Calculated properties

crystal; space group; case; expt.; theory; remark; result
AlPTe2Se2; P1; -; -; DFT (r2SCAN); -; computed band gap E_g 0.86 eV
ZnIn2SnN4; Pm; -; -; SOGGA11; -; wavenumber of the lowest-lying optical phonon at the Brillouin zone centre (negative if imaginary) 70.21 1/cm
CBr3F3Ge; C2/m; at 1 GPa; -; optB88-vdW; -; hole conductivity effective mass (directional harmonic mean) 1.808 m_e
LiNbOsSn; F-43m; -; -; optB88-vdW; -; "hole conductivity effective mass (directional harmonic mean) 0.500 m_e; shear modulus (VRH average) 71.46 GPa; Young's modulus (Voigt–Reuss–Hill average) 187.7 GPa; elastic stiffness coefficient c11 230.8 GPa; elastic stiffness coefficient c12 136.3 GPa"
VAs; I41md; -; VAs (Pnma): band gap = 0 eV (metallic, no gap); N12-SX; -; computed band gap E_g 0.00 eV
NaCu3S2; R-3m; -; -; r2SCAN-L; -; density of electronic states g(E) within roughly 0.2 eV on either side of the Fermi level 0.102 states/eV per atom
Tl3VF7; Cm; -; -; PBE+U; -; "unit-cell parameter a 8.814 Å; b-axis length 8.420 Å; unit-cell parameter c 7.087 Å; conventional unit-cell parameter β 120.8 degrees"
TaMo3S7Se; Cm; -; -; r2SCAN+D3(BJ); -; volume 18.5 Å³ per atom
Sc2SbS; R-3m; keeping the Sc2BiS lattice; -; DFT (r2SCAN); -; "elastic stiffness coefficient c13 50.21 GPa; elastic stiffness coefficient c33 134.3 GPa; elastic stiffness coefficient c44 61.37 GPa; Poisson's ratio from the Hill-averaged bulk and shear moduli 0.225; longitudinal acoustic velocity (polycrystalline average) 5.490 km s⁻¹; polycrystalline transverse sound velocity 3.270 km s⁻¹"
niccolite (NiAs); -; ε_biax = +3% in the (10-10) plane, all other strains zero; -; DFT (PBEsol); without LO-TO splitting; top zone-centre optical mode 251 1/cm
Au7Ni2; P-31m; uniaxial strain ε = -1% along [1-100]; -; HSEsol+SOC; -; computed band gap E_g 0.00 eV
Li2InMnSe4; P2/m; -; -; DFT (r2SCAN); -; "ρ 5.107 g/cc; ⟨d_NN⟩ 2.681 Å; unit-cell parameter a 6.630 Å; b-axis length 3.836 Å; unit-cell parameter c 6.760 Å; conventional unit-cell parameter β 109.1 degrees"
Sc5PdAl4; P4/mmm; keeping the Sc5PdGa4 lattice; -; DFT (r2SCAN); -; bulk elastic modulus 96 GPa
TiW2CrCo8; P3m1; -; -; MACE-MPA-0 (machine-learned potential); without LO-TO splitting; top zone-centre optical mode 340 1/cm
B2GaAl2N5; I-4m2; -; -; v2-sregTM; -; hole conductivity effective mass (directional harmonic mean) 1.035 m_e
CuBiTe3; Cmc21; -; -; DFT (r2SCAN); -; effective mass of electrons 0.32 m_e
Nb4Mo2Si3Ge; Imma; -; -; DFT (r2SCAN); -; formation energy per atom -0.53 eV per atom
Y2Ru3Cu; R-3m; -; -; DFT-LDA; doubtful: it includes the strain energy of another functional's geometry; formation energy per atom -0.24 eV per atom
Ga2Si2O7; C2/m; -; -; HSEsol; -; effective mass of electrons 0.39 m_e
CH6F6N3As; R-3m; -; -; HSE06+D3(BJ); -; wavenumber of the lowest-lying optical phonon at the Brillouin zone centre (negative if imaginary) 40.95 1/cm
HfNb3CN2; Imm2; -; -; DFT-LDA; -; density of electronic states g(E) within roughly 0.2 eV on either side of the Fermi level 0.450 states/eV per atom
LaCoGe; P4/nmm; -2.25% biaxial strain in the (001) plane; unstrained LaCoGe (P4/nmm): volume = 20.60 Å³/atom (diffraction); DFT (PBEsol); -; volume 19.5 Å³ per atom
In3AlP2As2; P3m1; -; -; DFT (PBEsol); -; computed E_g (direct) 0.360 eV
CaAg2GeS4; I-42m; uniaxial strain ε = -1.5% along [001]; -; DFT (r2SCAN); -; volume 21.5 Å³ per atom